- tetragonal Al2Re3Ti2 (space group I4/mmm): r2SCAN net moment 0.00 μB/atom
- orthorhombic BN (space group Imm2): r2SCAN shear modulus 96 GPa, Young's modulus 242 GPa; vs measured: BN (cubic, F-43m): shear modulus 405 GPa (polycrystal, 298 K, binderless sintered, grain size 2-12 um); BN (phase not stated): Young's modulus 33.8 GPa (ceramic, 298 K, perpendicular to grain)
- tetragonal MgGeAs2 (space group I-42d), carriers: electrons, per-atom: 0.05: r2SCAN superconducting temperature with 0.05 electrons per atom in r2SCAN 8.7 K, superconducting temperature by anisotropic theory with 0.05 electrons per atom in r2SCAN 9.1 K, electron-phonon coupling λ with 0.05 electrons per atom in r2SCAN 1.06, logarithmic mean energy of the phonons that couple with 0.05 electrons per atom in r2SCAN 9.9 meV
- (211)-oriented cubic Ir7Sc4Ge6 surface (space group Im-3m): r2SCAN surface energy 1.88 J/m2
- orthorhombic TaS3 (space group Pnma): r²SCAN, from the optical spectrum plasma energy of the free electrons 5.20 eV
- hexagonal TiAgS2 (space group P6_3/mmc): PBEsol density 4.99 g/cm³, energy above competing phases 61 meV/atom, states at Fermi level 0.39 per eV per atom
- KGe2AsTe (space group P42): r2SCAN bulk modulus 31 GPa
- monoclinic Se2S (space group P2_1/c): r2SCAN volume 29.6 Å³/atom
- monoclinic Gd2Si2O7 (space group C2/m): r2SCAN density 5.41 g/cm³, energy above competing phases 9 meV/atom, cohesive energy 6.82 eV/atom; vs measured: Gd2Si2O7 (phase not stated): density 5.34 g/cm³
- Y3Ni2B2N3 (space group I4/mmm), (110) surface, no spin: r2SCAN surface energy 1.53 J/m2
- rhombohedral Be6Cu5Li2 (space group R-3m): r2SCAN energy of formation -0.06 eV/atom
- hexagonal ordered K0.5Na0.5MoO2 (space group P6_3/mmc): r²SCAN+U energy of formation -1.95 eV/atom
- monoclinic ScTeSe4 (space group C2/m): vdW-DF3-opt2 energy of formation -0.64 eV/atom
- tetragonal AlBe2AgTe4 (space group I-4): r²SCAN+rVV10 bulk modulus 56 GPa
- rhombohedral MoB3 (space group R-3m): r2SCAN shear modulus 234 GPa, Young's modulus 550 GPa
- Sc3ZrRu4 (space group Im-3m): SCAN net moment 0.00 μB/atom
- rhombohedral NbZrYB6 (space group R3m): r2SCAN phonon-limited resistivity at 300 K along the best direction in r2SCAN 9.33 μΩ cm, ratio of the highest to the lowest resistivity by direction in r2SCAN 1.03, phonon-limited resistivity at 77 K by Ziman's formula in r2SCAN 0.60 μΩ cm, rise of the phonon-limited resistivity with temperature at 300 K in r2SCAN 0.485 % per K, Drude lifetime of the electrons at 300 K in r2SCAN 43.1 fs, plasma energy in r2SCAN 3.47 eV
- monoclinic GaCsTe2 (space group C2/c): HSE06 computed least direct gap 2.28 eV
- triclinic Co6Ni7SrO18 (space group P-1): r²SCAN+U bulk modulus 167 GPa
- orthorhombic GdAlB2O6 (space group Ibam): r2SCAN density 4.52 g/cm³, energy above competing phases 62 meV/atom, cohesive energy 6.79 eV/atom
- LiAl2PS2 (space group I-4m2), (001) surface: r2SCAN ionization energy 4.21 eV
- ZnO (space group P4/nmm): r²SCAN+rVV10 volume 11.0 Å³/atom; vs measured: ZnO (P63mc): volume 11.90 Å³/atom (293 K, diffraction)
- KAg3Sn4Ge3Si3As12 (space group C2): r²SCAN+rVV10 energy of formation -0.08 eV/atom
- Be2GeO4 (space group Pnnm): r2SCAN lattice thermal conductivity along a at 300 K by the Boltzmann equation in r2SCAN 14.41 W/(m K), lattice thermal conductivity along b at 300 K by the Boltzmann equation in r2SCAN 16.91 W/(m K), lattice thermal conductivity along c at 300 K by the Boltzmann equation in r2SCAN 40.34 W/(m K), free path beyond which half of the heat is carried at 300 K by the Boltzmann equation in r2SCAN 68.5 nm, mean lattice thermal conductivity with one isotope of each element at 300 K by the Boltzmann equation in r2SCAN 24.65 W/(m K), share of the heat-carrying phonons' scattering that is by four-phonon collisions at 300 K by the Boltzmann equation in r2SCAN 8.2 %